RhSb2 in P21/c
functional: PET-MAD-S 1.6 (machine-learned potential)
volume per atom: 22.2 Å^3/atom
expt.: volume = 21.58 Å³/atom (diffraction)

SrAg2Ga3 in P6/mmm
functional: PET-OMat-S (machine-learned potential)
shear modulus (VRH average): 24.35 GPa
Young's modulus (Voigt–Reuss–Hill average): 63.99 GPa
elastic modulus C$_{11}$: 80.42 GPa
elastic modulus C$_{12}$: 43.40 GPa
elastic modulus C$_{13}$: 38.11 GPa
elastic modulus C$_{33}$: 122.2 GPa

orthorhombic CV$_2$
functional: GGA-PBEsol
volume per atom: 10.7 Å^3/atom
expt.: volume = 10.99 Å³/atom (diffraction)

N (nitrogen) in C2/m, at 1.5 GPa
functional: HSE06+D3
calculated E$_{gap}$: 9.14 eV
expt.: N2 (Pa-3): optical gap = 8.5 eV (film, 6 K, VUV absorption)

Hg3Zn5S6Se2 in P3m1, +0.8% biaxial strain in the (0001) plane
functional: r²SCAN
strain-induced change in total energy: 0.910 meV per atom
mean in-plane stress σ$_∥$ (positive = tensile): 0.856 GPa

Mg3Cu2Zn2P4 in P-3m1, -2.4% uniaxial strain along [11-20]
functional: GGA-PBEsol
calculated E$_{gap}$: 0.00 eV

NbRu$_2$Co in Pmm2
functional: SevenNet-l3i5 (machine-learned potential)
volume per atom: 14.1 Å^3/atom

Y2Mn3CoSi4 in P-4m2
functional: TM
remark: doubtful: it includes the strain energy of another functional's geometry
E$_{form}$: -0.75 eV per atom